{"compound": "ScInAl2N4", "space_group": "C2/m, no. 12", "system": "Pb_Al defect, 1 in 8", "method": "HSE06", "remark": "doubtful: a hybrid seldom loses a moment, so this one has probably kept a false state from its start", "calculated widest gap near the Fermi level [eV]": 2.267, "calculated gap between filled and empty levels [eV]": 0.000, "net spin moment of the cell [μB]": 0.000, "largest spin moment on one atom [μB]": 0.000}
{"compound": "Zn3Se2Te", "space_group": "P3m1, no. 156", "system": "Te_i[0] defect, 48-atom cell", "method": "DSH", "calculated widest gap near the Fermi level [eV]": 1.346, "calculated gap between filled and empty levels [eV]": 1.346}
{"compound": "WMo3S4Se4", "space_group": "Pmm2, no. 25", "system": "Se_Mo[0] defect (site 1 of 3), 24-atom cell", "method": "r2SCAN50", "remark": "doubtful", "calculated widest gap near the Fermi level [eV]": 2.140, "calculated gap between filled and empty levels [eV]": 2.140}
{"compound": "α-Li2O", "method": "CAM-B3LYP", "calculated widest gap near the Fermi level [eV]": 10.05, "calculated gap between filled and empty levels [eV]": 10.05, "experiment": "band gap = 8.0 eV (single crystal)"}
{"compound": "Ga4AlN3P2", "space_group": "C2, no. 5", "system": "In_Ga defect (4-fold site), 1 in 12", "method": "GW (G0W0 from PBE)", "calculated widest gap near the Fermi level [eV]": 2.127, "calculated gap between filled and empty levels [eV]": 2.127}
{"compound": "Mg2Cd3ZnSe6", "space_group": "Cm, no. 8", "system": "Ag_Cd defect (site 2 of 3), 1 in 9", "method": "HSE06", "calculated widest gap near the Fermi level [eV]": 1.966, "calculated gap between filled and empty levels [eV]": 0.000}
{"compound": "ScCr2AlO6", "space_group": "R3, no. 146", "system": "V_Sc[0] defect, 40-atom cell", "method": "MGGAC", "calculated widest gap near the Fermi level [eV]": 1.740, "calculated gap between filled and empty levels [eV]": 0.346}
{"compound": "BaSiSe3", "space_group": "C2/m, no. 12", "system": "As_Se defect (3-fold site), 8.33% As", "method": "optB86b-vdW", "calculated widest gap near the Fermi level [eV]": 1.367, "calculated gap between filled and empty levels [eV]": 0.303}
{"compound": "VS2N3Br2", "space_group": "P-1, no. 2", "method": "B1WC", "calculated widest gap near the Fermi level [eV]": 1.678, "calculated gap between filled and empty levels [eV]": 1.678}
{"compound": "Rb2Ti6O13", "space_group": "C2/m", "system": "neutral O vacancy (site 6 of 7), 42-atom cell", "method": "GAM", "calculated widest gap near the Fermi level [eV]": 2.057, "calculated gap between filled and empty levels [eV]": 0.547}
{"compound": "SnTeS4", "space_group": "Pmn2_1, no. 31", "system": "Bi_Te defect, 1 in 4", "method": "DSH", "remark": "doubtful", "calculated widest gap near the Fermi level [eV]": 0.712, "net spin moment of the cell [μB]": 0.500, "largest spin moment on one atom [μB]": 0.103}
{"compound": "orthorhombic perovskite KNbO3", "system": "Ir_Nb defect, 1 in 6", "method": "PBEsol", "calculated widest gap near the Fermi level [eV]": 1.227, "calculated gap between filled and empty levels [eV]": 0.000}
{"compound": "SrTa4O11", "space_group": "P6322", "system": "Hf substituting for Ta (site 2 of 2), 1 in 8", "method": "sX-LDA", "remark": "doubtful", "calculated widest gap near the Fermi level [eV]": 2.225}
{"compound": "MgO2", "space_group": "Pa-3", "system": "Y substituting for Mg, 1 in 16", "method": "DD-r2SCANH", "calculated widest gap near the Fermi level [eV]": 5.919, "calculated gap between filled and empty levels [eV]": 0.000, "net spin moment of the cell [μB]": 1, "largest spin moment on one atom [μB]": 0.086, "experiment": "MgO2 (Pa-3): optical gap = 4.41 eV (nanostructure, UV-Vis absorption)"}
{"compound": "6H-ZnS", "system": "As_Zn defect (site 2 of 3), 1 in 24", "method": "r2SCAN", "calculated widest gap near the Fermi level [eV]": 1.261, "calculated gap between filled and empty levels [eV]": 0.000, "experiment": "undoped ZnS (6H, P63mc): band gap = 3.84 eV"}
{"compound": "MgHgZn4Te6", "space_group": "Cm, no. 8", "system": "Al_Zn defect (site 1 of 4), 12.5% Al", "method": "r2SCAN", "calculated widest gap near the Fermi level [eV]": 1.079, "calculated gap between filled and empty levels [eV]": 0.000}
{"compound": "GaAl5PAs5", "space_group": "R3", "method": "BLYP", "calculated widest gap near the Fermi level [eV]": 1.759, "calculated gap between filled and empty levels [eV]": 1.759}
{"compound": "Rb3K2AuBi2", "space_group": "R-3m, no. 166", "method": "HSE06", "calculated widest gap near the Fermi level [eV]": 0.793, "calculated gap between filled and empty levels [eV]": 0.793}
{"compound": "Cd2ZnSSe2", "space_group": "Cmc2_1, no. 36", "system": "Cu_Zn defect, 1 in 6", "method": "RS-DDH", "calculated widest gap near the Fermi level [eV]": 0.995, "calculated gap between filled and empty levels [eV]": 0.731, "net spin moment of the cell [μB]": 1, "largest spin moment on one atom [μB]": 0.426}
{"compound": "GaAlB2As4", "space_group": "Amm2, no. 38", "system": "Zn_Ga defect, 1 in 4", "method": "HSE06", "calculated widest gap near the Fermi level [eV]": 0.878, "calculated gap between filled and empty levels [eV]": 0.000}
{"compound": "NaHCN2", "space_group": "Pbcm", "system": "neutral N-on-C antisite, 40-atom cell", "method": "HISS", "calculated widest gap near the Fermi level [eV]": 3.848, "calculated gap between filled and empty levels [eV]": 3.848, "net spin moment of the cell [μB]": 1, "largest spin moment on one atom [μB]": 0.297}
{"compound": "Ag2ZnSiS4", "space_group": "Pmn21", "system": "Ge substituting for Si, 1 in 4", "method": "DD-r2SCANH", "calculated widest gap near the Fermi level [eV]": 2.808, "calculated gap between filled and empty levels [eV]": 2.808, "experiment": "undoped Ag2ZnSiS4 (Pc): optical gap = 3.28 eV"}
{"compound": "MgCdZn2Te4", "space_group": "Amm2", "method": "HSE06", "calculated widest gap near the Fermi level [eV]": 2.071, "calculated gap between filled and empty levels [eV]": 2.071}
{"compound": "BaSe2Mo2O11", "space_group": "Cmc2_1, no. 36", "method": "LDA", "calculated widest gap near the Fermi level [eV]": 2.336, "calculated gap between filled and empty levels [eV]": 2.336}